First-principles data

Ba2AuAs [Fm-3m] / HSE06 / lowest zone-center optical phonon frequency (negative if imaginary): 55.70 cm⁻¹
Y2Al2Se [R-3m] / r²SCAN / density of states within about 0.2 eV of the Fermi energy: 0.327 states/eV per atom / Drude plasma energy ħω_p averaged over directions: 2.986 eV / intraband plasma frequency ωp (E ∥ ab): 2.988 eV / intraband plasma energy for polarisation parallel to the c axis: 2.981 eV / orientation-averaged ρλ product: 28.20 10⁻¹⁶ Ω m² / (ρλ)_ab: 27.91 10⁻¹⁶ Ω m²
Nb6VAl [Cmmm] / HSE06 / heat of formation: -0.10 eV atom⁻¹
hexagonal rhodium monoarsenide [P6_3/mmc, #194] / HSE06 / V/N: 15.8 Å3/atom [lab value: RhAs (Pnma): volume 15.09 Å³/atom (diffraction)]
RbKO [F-43m] / PBEsol / total (electronic + ionic) dielectric constant: 9.5
rhombohedral Ti2W5 [R-3m, #166] / PBEsol / lowest zone-center optical phonon frequency (negative if imaginary): 127.4 cm⁻¹
rhombohedral NaPt2Te3 [R-3m, #166] / r2SCAN0 / theoretical Eg^dir: 1.490 eV
monoclinic MgNbVO2F8 [Cm, #8], uniaxial strain ∥ [100]: +3.6%, transverse dimensions constant / BEEF-vdW / strain energy Es: 2.322 meV atom⁻¹ / σ (uniaxial, tension positive): 1.767 GPa
LaY3Fe4C4 [I4mm] / MACE-MPA-0 (machine-learned potential) / heat of formation: -0.24 eV atom⁻¹
Au2HgCl2Br2 [C2], on the lattice of Ag2HgCl2Br2 / r²SCAN / lowest zone-center optical phonon frequency (negative if imaginary): -28.64 cm⁻¹
monoclinic Pd5PtAg2 [P2/m, #10] / r²SCAN / density of states within about 0.4 eV of the Fermi energy: 1.184 states/eV per atom / highest zone-center phonon frequency of the computed cell: 213.1 cm⁻¹ / formation energy referenced to the R-3m phases of Pt3Ag and Pd3Ag: -11.09 meV atom⁻¹
orthorhombic Lu2NiZn [Amm2, #38] / PBEsol / V/N: 19.3 Å3/atom
hexagonal barium bromide, uniaxial strain ∥ [1-100]: +3%, transverse dimensions constant / PBE0 / theoretical Eg^dir: 5.631 eV
monoclinic VZnBr4 [C2/m, #12] / r2SCAN+rVV10 (remark: not the ground state) / harmonic mean of the directional hole effective masses: 2.180 m_e / largest on-site spin moment: 2.672 μ_B
trigonal Mg5ZnTe6 [P-31m, #162], uniaxial strain ε = -2% along [0001] / r2SCAN+rVV10 / strain energy Es: 2.913 meV atom⁻¹ / σ (uniaxial, tension positive): -1.816 GPa
V2PdGa [P4/mmm] / WC / theoretical band-gap energy: 0.00 eV
2H-tungsten disulfide [P6_3/mmc, #194], shear strain of +4.5% between the [0001] and [1-100] directions / r²SCAN / theoretical band-gap energy: 1.22 eV [lab value: WS2 (layered van der Waals crystal, P63/mmc): band gap 1.4 eV (300 K, ionic liquid-gated ambipolar transistor transfer curves)]
Mg4SeTe3 [I-42m] / HISS+SOC / theoretical Eg^dir: 3.213 eV
hexagonal YCdGa [P6_3mc, #186], under an applied pressure of 4 GPa / r²SCAN / theoretical band-gap energy: 0.00 eV
monoclinic Lu3InC2F4 [Cm, #8] / LC-ωPBE / theoretical band-gap energy: 7.05 eV
trigonal CsRb2I3 [P-3m1, #164] / PBEsol0 / V/N: 50.9 Å3/atom
rhombohedral PbGe3 [R-3m, #166] / MACE-MPA-0 (machine-learned potential) / Voigt–Reuss–Hill shear modulus: 17.07 GPa / VRH Young's modulus: 45.71 GPa / single-crystal elastic constant C11: 79.69 GPa / single-crystal elastic constant C12: 36.06 GPa / single-crystal elastic constant C13: 29.52 GPa / single-crystal elastic constant C33: 77.03 GPa
trigonal Mg2Cu3Sb [P-3m1, #164] / PET-MAD-S 1.6 (machine-learned potential) / lowest zone-center optical phonon frequency (negative if imaginary): 56.58 cm⁻¹
monoclinic ScSb3Se4TeS [Pm, #6] / LDA / formation energy referenced to the Pm phases of ScSb3Se4Te2 and ScSb3Se4S2: 21.85 meV atom⁻¹